Calculated properties

At the PET-MAD-S 1.6 (machine-learned potential) level, ordered InP0.5Sb0.25As0.25 in Pmm2, No. 25 (2 + 2 superlattice) shows an average volume per atom of 28 Å3/atom.
At the PET-MAD-S 1.6+D3(BJ) (machine-learned potential) level, ordered SiTe0.5S1.5 in C2, No. 5 shows an average volume per atom of 25 Å3/atom.
Experiment gives WO3 (P4/nmm) a volume of 13.83 Å³/atom (diffraction). At the PBEsol level, tetragonal tungstic oxide in P4/nmm, No. 129 shows an average volume per atom of 14 Å3/atom.
Measurements on LiGaO2 (Pna21) find a volume of 10.75 Å³/atom (diffraction). According to SevenNet-0 (machine-learned potential), LiGaO2 in P3m1 has an average volume per atom of 11 Å3/atom.
Experiment gives Nb3Pt (Pm-3n) a volume of 17.13 Å³/atom (diffraction). According to r2SCAN, Cr3Si-type Nb3Pt has an average volume per atom of 17 Å3/atom.
According to SevenNet-0 (machine-learned potential), ordered Hf0.5Zr0.5SnO4 in P21, No. 4 (2 + 2 superlattice) has an average volume per atom of 13 Å3/atom.
According to PBE, ordered NaSbS1.5Se0.5 in Imm2, No. 44 has an average volume per atom of 23 Å3/atom.
According to MACE-MPA-0 (machine-learned potential), GaSbSe3 in Cc, No. 9 has an average volume per atom of 30 Å3/atom.